First-principles data

[PET-OMat-S (machine-learned potential)] B2S2Te [I41md]: c44 = 50.73 GPa, Voigt-Reuss-Hill Poisson ratio ν_VRH = 0.200, polycrystalline longitudinal sound velocity = 5.970 km s⁻¹, transverse acoustic velocity vT in polycrystalline form = 3.657 km s⁻¹, Debye temperature from elastic wave velocities = 466.9 K
[PET-OMat-S (machine-learned potential)] MnPtTe2 [P-3m1]: c44 = 13.93 GPa, Voigt-Reuss-Hill Poisson ratio ν_VRH = 0.416, polycrystalline longitudinal sound velocity = 3.240 km s⁻¹, transverse acoustic velocity vT in polycrystalline form = 1.228 km s⁻¹, Debye temperature from elastic wave velocities = 147.5 K
[DFT-PBE] Pb3Se4Sn [P4/mmm] (remark: doubtful): c44 = 14.53 GPa, Voigt-Reuss-Hill Poisson ratio ν_VRH = 0.271, polycrystalline longitudinal sound velocity = 3.274 km s⁻¹, transverse acoustic velocity vT in polycrystalline form = 1.834 km s⁻¹, Debye temperature from elastic wave velocities = 196.7 K
[SCAN] Al4SbAs3 [P-43m]: c44 = 52.95 GPa, Voigt-Reuss-Hill Poisson ratio ν_VRH = 0.256, estimated Vickers hardness (empirical correlation) = 6.239 GPa, polycrystalline longitudinal sound velocity = 5.699 km s⁻¹, transverse acoustic velocity vT in polycrystalline form = 3.266 km s⁻¹, Debye temperature from elastic wave velocities = 372.7 K
[DFT-PBEsol] AsBiNa6 [P-6m2] (remark: doubtful): c44 = 8.05 GPa, Voigt-Reuss-Hill Poisson ratio ν_VRH = 0.287, polycrystalline longitudinal sound velocity = 3.300 km s⁻¹, transverse acoustic velocity vT in polycrystalline form = 1.805 km s⁻¹, Debye temperature from elastic wave velocities = 198.3 K
[MACE-MPA-0 (machine-learned potential)] CaHf2MgP4 [P4/mmm]: c44 = 43.71 GPa, Voigt-Reuss-Hill Poisson ratio ν_VRH = 0.245, polycrystalline longitudinal sound velocity = 5.430 km s⁻¹, transverse acoustic velocity vT in polycrystalline form = 3.157 km s⁻¹, Debye temperature from elastic wave velocities = 389.2 K
[GFN1-xTB (tight binding)] GaIn2P3 [P3m1]: c44 = 26.40 GPa
[DFT-PBE] As2BIn [P-4m2]: c44 = 50.96 GPa, Voigt-Reuss-Hill Poisson ratio ν_VRH = 0.264, estimated Vickers hardness (empirical correlation) = 6.247 GPa, polycrystalline longitudinal sound velocity = 4.853 km s⁻¹, transverse acoustic velocity vT in polycrystalline form = 2.748 km s⁻¹, Debye temperature from elastic wave velocities = 330.4 K
[PET-OMAD-S (machine-learned potential)] Hg3MgS2Te2 [P3m1]: c44 = 12.54 GPa, Voigt-Reuss-Hill Poisson ratio ν_VRH = 0.368, polycrystalline longitudinal sound velocity = 3.096 km s⁻¹, transverse acoustic velocity vT in polycrystalline form = 1.413 km s⁻¹, Debye temperature from elastic wave velocities = 154.3 K
[MACE-MPA-0 (machine-learned potential)] Hf2O10SnZr2 [R-3m]: c44 = 166.8 GPa, Voigt-Reuss-Hill Poisson ratio ν_VRH = 0.328, polycrystalline longitudinal sound velocity = 6.731 km s⁻¹, transverse acoustic velocity vT in polycrystalline form = 3.407 km s⁻¹, Debye temperature from elastic wave velocities = 508.9 K
[DFT-PBEsol] face-centered cubic Cu: c44 = 91.64 GPa; vs measured: C44 75.3 GPa
[PET-OMat-S (machine-learned potential)] Co3Fe5Mn2 [P4/mmm]: c44 = 119.8 GPa, Voigt-Reuss-Hill Poisson ratio ν_VRH = 0.306, polycrystalline longitudinal sound velocity = 5.924 km s⁻¹, transverse acoustic velocity vT in polycrystalline form = 3.133 km s⁻¹, Debye temperature from elastic wave velocities = 463.9 K